DFT results

PET-OMat-S (machine-learned potential) predicts that CoNbRu3Ta3 (Amm2) has a mean atomic volume of 15.7 Å³ per atom.

r²SCAN gives Sc2Cu2Al (Immm) a mean atomic volume of 17.1 Å³ per atom.

r²SCAN predicts that CuSb2Sn (I-42d) has a mean atomic volume of 29.5 Å³ per atom.

r²SCAN gives CaPbTe2 (P4/mmm) a mean atomic volume of 33.9 Å³ per atom.

r2SCAN-L predicts that AsGa5InSb5 (P3m1) has a mean atomic volume of 28.9 Å³ per atom.

r²SCAN gives AgCuPd7Sn3 (Imm2) a mean atomic volume of 16.1 Å³ per atom.

PBEsol predicts that hafnium tritelluride (P4/nmm) has a mean atomic volume of 27.2 Å³ per atom.

rVV10 predicts that C6H8N2O2 (P21/c) (at 1.5 GPa) has a mean atomic volume of 7.9 Å³ per atom. Experiment gives C6H8N2O2 (P21/c) at ambient pressure a volume of 9.13 Å³/atom (100 K, diffraction).